First-principles data

Within r2SCAN, from the Fermi surface, orthorhombic Y$_{3}$Ge$_{4}$ (space group Cmcm) is found to have a mean plasma frequency of 3.04 eV.
C15 TiCo$_{2}$ (space group Fd$\bar{3}$m) was studied in r2SCAN, from the Fermi surface, where its mean plasma frequency equals 3.28 eV.
Within r2SCAN, from the Fermi surface, triclinic Nb$_{3}$Ni$_{2}$Rh$_{4}$B$_{6}$ (space group P1) is found to have a mean plasma frequency of 1.68 eV.
hexagonal ThMn$_{2}$Al$_{3}$ (space group P6/mmm) was studied in r2SCAN, from the Fermi surface, where its mean plasma frequency equals 4.16 eV.
Within r2SCAN, from the Fermi surface, trigonal Zr$_{4}$PSCl$_{4}$ (space group P$\bar{3}$m1) is found to have a mean plasma frequency of 4.48 eV.
Within PBEsol, from the Fermi surface, orthorhombic Y$_{3}$Tc$_{2}$Ge$_{3}$ (space group Cmcm) is found to have a mean plasma frequency of 2.54 eV.
Zr4P3Te2 (space group R-3m) was studied in r2SCAN+rVV10, from the Fermi surface, where its mean plasma frequency equals 3.50 eV.
Experiment gives TaS2 (P63/mmc) a plasma energy of 2.98 eV (single crystal, in the basal plane, in-plane reflectivity). 6R-TaS$_{2}$ was studied in r2SCAN+rVV10, from the Fermi surface, where its mean plasma frequency equals 3.46 eV.
monoclinic Th$_{3}$Si$_{3}$Br$_{2}$ (space group C2/m) was studied in r2SCAN+rVV10, from the Fermi surface, where its mean plasma frequency equals 2.31 eV.
trigonal MnNiSbAs (space group P3m1) was studied in r2SCAN, from the Fermi surface, where its mean plasma frequency equals 4.06 eV.
rhombohedral Na$_{5}$Sn$_{2}$ (space group R$\bar{3}$m) was studied in r2SCAN, from the Fermi surface, where its mean plasma frequency equals 2.87 eV.
Within r2SCAN, from the Fermi surface, FePd2H2 (space group I4/mmm) is found to have a mean plasma frequency of 4.11 eV.